Simulation summary

## NbMo3Se8 (P-6m2)
rev-vdW-DF2 results
volumetric mass density: 6.727 g/cm^3
nearest-neighbor distance averaged over all atoms: 2.556 Å
lattice parameter along the a axis: 3.340 Å
lattice parameter c: 25.88 Å
average of the 3 shortest interatomic distances from the Se site: 2.556 Å

## Bi3SbSe6 (R3m)
PBE+D3(BJ) results
volumetric mass density: 7.330 g/cm^3
nearest-neighbor distance averaged over all atoms: 2.885 Å
lattice parameter along the a axis: 4.115 Å
lattice parameter c: 56.66 Å
average first-shell bond length around the Se site: 2.948 Å

## BaSrHfNbO6 (F-43m)
r²SCAN results
volumetric mass density: 7.093 g/cm^3
nearest-neighbor distance averaged over all atoms: 2.209 Å
lattice parameter along the a axis: 8.217 Å
average of the 6 shortest interatomic distances from the Nb site: 2.029 Å

## MgCdZn2O4 (P3m1), P3m1 order with 10% unlike pairs
PBE results
volumetric mass density: 5.127 g/cm^3
nearest-neighbor distance averaged over all atoms: 2.016 Å
lattice parameter along the a axis: 3.358 Å
lattice parameter c: 21.99 Å

## ScBN2 (P4/mmm)
PBE results
volumetric mass density: 3.695 g/cm^3
nearest-neighbor distance averaged over all atoms: 2.109 Å
lattice parameter along the a axis: 2.982 Å
lattice parameter c: 4.233 Å
average of the 6 shortest interatomic distances from the B site: 2.111 Å

## Na2CuScF6 (Fm-3m)
PBEsol results
volumetric mass density: 3.163 g/cm^3
nearest-neighbor distance averaged over all atoms: 2.196 Å
lattice parameter along the a axis: 8.261 Å
average of the 6 shortest interatomic distances from the Cu site: 2.133 Å

## SnSi7 (Amm2)
PBEsol results
volumetric mass density: 3.026 g/cm^3
nearest-neighbor distance averaged over all atoms: 2.379 Å
lattice parameter along the a axis: 3.934 Å
lattice constant b: 7.885 Å
lattice parameter c: 11.16 Å
average of the 4 shortest interatomic distances from the Sn site: 2.518 Å

## Zn4SSeTe2 (P4/mmm)
PBE results
volumetric mass density: 6.126 g/cm^3
nearest-neighbor distance averaged over all atoms: 2.678 Å
lattice parameter along the a axis: 3.898 Å
lattice parameter c: 11.20 Å
average of the 6 shortest interatomic distances from the Zn site: 2.774 Å

## open-framework Si (Si24) (Cmcm)
PBE results
volumetric mass density: 2.122 g/cm^3
nearest-neighbor distance averaged over all atoms: 2.353 Å
lattice parameter along the a axis: 3.851 Å
lattice constant b: 10.75 Å
lattice parameter c: 12.75 Å
minimum pair distance r_min around Si sites: 2.348 Å
expt.: density = 2.163 g/cm³ (Si24), a = 3.818, b = 10.692, c = 12.637 Å (powder X-ray diffraction, on the paper's own axes)

## InVC2 (P3m1), P3m1 order with 10% unlike pairs
PBE results
volumetric mass density: 5.691 g/cm^3
nearest-neighbor distance averaged over all atoms: 2.055 Å
lattice parameter along the a axis: 3.496 Å
lattice parameter c: 20.93 Å

## L12 ScPd3
PBEsol results
volumetric mass density: 9.847 g/cm^3
nearest-neighbor distance averaged over all atoms: 2.790 Å
lattice parameter along the a axis: 3.945 Å
average of the 12 shortest interatomic distances from the Sc site: 2.790 Å
expt.: a = 3.982 Å (diffraction)

## Sn5Ge3O8 (P4mm), P4mm order with 50% unlike pairs
rVV10 results
volumetric mass density: 5.634 g/cm^3
nearest-neighbor distance averaged over all atoms: 2.189 Å
lattice parameter along the a axis: 3.804 Å
lattice parameter c: 19.14 Å

## 1T-tantalum(IV) sulfide (P-3m1)
PBE+D3(BJ) results
volumetric mass density: 7.312 g/cm^3
nearest-neighbor distance averaged over all atoms: 2.466 Å
lattice parameter along the a axis: 3.330 Å
lattice parameter c: 5.796 Å
average of the 6 shortest interatomic distances from the Ta site: 2.466 Å
expt.: density = 7.16 g/cm³ (1s, x-ray), a = 3.35, c = 5.9 Å (1T)

## In3GaBi4 (P-43m)
PBE results
volumetric mass density: 6.739 g/cm^3
nearest-neighbor distance averaged over all atoms: 2.876 Å
lattice parameter along the a axis: 6.754 Å
average of the 4 shortest interatomic distances from the Bi site: 2.925 Å

## Y3AlN4 (Cmmm)
PBEsol results
volumetric mass density: 5.582 g/cm^3
nearest-neighbor distance averaged over all atoms: 2.302 Å
lattice parameter along the a axis: 6.596 Å
lattice constant b: 9.523 Å
lattice parameter c: 3.313 Å
average of the 6 shortest interatomic distances from the Al site: 2.283 Å

## Al6O (R-3m)
r²SCAN results
volumetric mass density: 1.967 g/cm^3
nearest-neighbor distance averaged over all atoms: 2.121 Å
lattice parameter along the a axis: 7.367 Å
lattice parameter c: 19.17 Å
average first-shell bond length around the Al site: 2.539 Å

## BaCaNb2O6 (P4/mmm)
PBEsol results
volumetric mass density: 5.821 g/cm^3
nearest-neighbor distance averaged over all atoms: 2.166 Å
lattice parameter along the a axis: 4.033 Å
lattice parameter c: 8.055 Å
average of the 6 shortest interatomic distances from the Nb site: 2.016 Å

## NbTaAl6 (C2/m)
PBE results
volumetric mass density: 5.665 g/cm^3
nearest-neighbor distance averaged over all atoms: 2.723 Å
lattice parameter along the a axis: 9.423 Å
lattice constant b: 3.854 Å
lattice parameter c: 7.709 Å
angle between the a and c axes of the conventional cell: 114.1 degrees

## MnCo2Ge (Fm-3m)
PBEsol results
volumetric mass density: 9.024 g/cm^3
nearest-neighbor distance averaged over all atoms: 2.448 Å
lattice parameter along the a axis: 5.653 Å
average of the 8 shortest interatomic distances from the Ge site: 2.448 Å
expt.: a = 5.748 Å (300 K, synchrotron anomalous X-ray powder diffraction)

## Cu2GeO4 (I-42m)
r²SCAN results
volumetric mass density: 5.386 g/cm^3
nearest-neighbor distance averaged over all atoms: 1.824 Å
lattice parameter along the a axis: 5.236 Å
lattice parameter c: 5.931 Å
average of the 4 shortest interatomic distances from the Ge site: 1.774 Å

## Cd2SSe (Cc)
PBEsol results
volumetric mass density: 5.265 g/cm^3
nearest-neighbor distance averaged over all atoms: 2.556 Å
lattice parameter along the a axis: 8.436 Å
lattice constant b: 14.61 Å
lattice parameter c: 8.066 Å
angle between the a and c axes of the conventional cell: 121.5 degrees

## altaite (lead(II) telluride)
PBEsol results
volumetric mass density: 8.341 g/cm^3
nearest-neighbor distance averaged over all atoms: 3.218 Å
lattice parameter along the a axis: 6.436 Å
average of the 6 shortest interatomic distances from the Te site: 3.218 Å
expt.: density = 8.16 g/cm³ (300 K), a = 6.446 Å (rock-salt)

## BFN (P4/mmm), spins alternating (100) planes
PBE results
volumetric mass density: 6.313 g/cm^3
nearest-neighbor distance averaged over all atoms: 2.157 Å

## HfPtS2Se2 (P-3m1)
PBE+D3(BJ) results
volumetric mass density: 7.959 g/cm^3
nearest-neighbor distance averaged over all atoms: 2.527 Å
lattice parameter along the a axis: 3.626 Å
lattice parameter c: 10.91 Å
average of the 6 shortest interatomic distances from the Hf site: 2.650 Å

## Mn2RuCo (Pmmm)
LDA results
volumetric mass density: 9.981 g/cm^3
nearest-neighbor distance averaged over all atoms: 2.430 Å
lattice parameter along the a axis: 2.725 Å
lattice constant b: 4.024 Å
lattice parameter c: 4.095 Å
average of the 14 shortest interatomic distances from the Ru site: 2.606 Å

## rock-salt SrSe (Fm-3m)
PBE results
volumetric mass density: 4.420 g/cm^3
nearest-neighbor distance averaged over all atoms: 3.151 Å
lattice parameter along the a axis: 6.303 Å
average of the 6 shortest interatomic distances from the Se site: 3.151 Å
expt.: density = 4.53 g/cm³ (NaCl type, calculated (X-ray) density), a = 6.24 Å (NaCl type)

## Cs2SnCl3I3 (R3m)
PBE results
volumetric mass density: 3.737 g/cm^3
nearest-neighbor distance averaged over all atoms: 2.943 Å
lattice parameter along the a axis: 8.273 Å
lattice parameter c: 19.60 Å
average of the 6 shortest interatomic distances from the Sn site: 2.695 Å

## B2 YZn (Pm-3m)
PBEsol results
volumetric mass density: 5.875 g/cm^3
nearest-neighbor distance averaged over all atoms: 3.048 Å
lattice parameter along the a axis: 3.520 Å
average of the 8 shortest interatomic distances from the Y site: 3.048 Å
expt.: a = 3.578 Å (diffraction)

## Ag7Mg (P-6m2)
PBEsol results
volumetric mass density: 9.634 g/cm^3
nearest-neighbor distance averaged over all atoms: 2.871 Å
lattice parameter along the a axis: 5.747 Å
lattice parameter c: 4.696 Å
average of the 12 shortest interatomic distances from the Ag site: 2.874 Å

## α-germanium
PBE results
volumetric mass density: 5.031 g/cm^3
nearest-neighbor distance averaged over all atoms: 2.497 Å
lattice parameter along the a axis: 5.767 Å
minimum pair distance r_min around Ge sites: 2.497 Å
expt.: density = 5.32 g/cm³ (fcc, 293 K), a = 5.657 Å (diamond)

## rock-salt lithium chloride, +1% biaxial strain in the (001) plane
r²SCAN results
volumetric mass density: 2.121 g/cm^3
expt.: unstrained LiCl (rock salt, Fm-3m): density = 2.068 g/cm³ (295 K, X-ray density)

## TiNiGeSi (Pmn21)
PBEsol results
volumetric mass density: 6.407 g/cm^3
nearest-neighbor distance averaged over all atoms: 2.409 Å
lattice parameter along the a axis: 3.838 Å
lattice constant b: 5.561 Å
lattice parameter c: 5.033 Å
average of the 10 shortest interatomic distances from the Ti site: 2.726 Å